Simulation summary

The (11-20) surface of MgCdZn2O4 (P3m1) (8.4 Å film) was studied in DFT-HSE06, where its valence band maximum below the vacuum level equals 6.8 eV.
Within DFT-PBEsol, Cd2P3Cl (C2/c) is found to have an average volume per atom of 22 Å³ per atom. In the lab, Cd2P3Cl (Cc) shows a volume of 22.13 Å³/atom (diffraction).